According to LDA, Ag1 Al1 Cu2 (#187) has a volume of 13.2 Å³/atom.

According to r²SCAN, Ga1 Pd1 Rh1 Zn1 (#216) has a volume of 13.7 Å³/atom.

According to r²SCAN, Ge1 Hf2 O8 Pb1 (#35) has a volume of 12.1 Å³/atom.

According to optB86b-vdW, Mg2Pd (I4/mmm) has a volume of 17.7 Å³/atom.

At the GGA-PBEsol level, Al6 As1 P2 Sb3 (#156) (under biaxial strain of +1.5% in the (11-20) plane) shows a volume of 25.5 Å³/atom.

According to r²SCAN, quaternary Heusler MnCoNiSn (F-43m) (+1% biaxial strain in the (001) plane) has a volume of 13.9 Å³/atom.

According to HISS, Ba1 Ga1 (#166) has a volume of 39.5 Å³/atom.

At the N12 level, La2 Rh1 (#164) shows a volume of 32.4 Å³/atom.

At the GGA-PBEsol level, Ga1 Ir1 Li2 (#216) shows a volume of 13.0 Å³/atom. In experiments on Ga1 Ir1 Li2 (Fm-3m), the volume is 13.77 Å³/atom (diffraction).

At the HSE level, Al1 Nb1 Ni1 Ru1 (#119) (at 6 GPa) shows a volume of 13.5 Å³/atom.

According to r²SCAN, Al2 Ba1 S2 Se2 (#66) has a volume of 27.6 Å³/atom.

According to MACE-MPA-0 (machine-learned potential), B2 Ga1 Sb3 (#156) has a volume of 21.5 Å³/atom.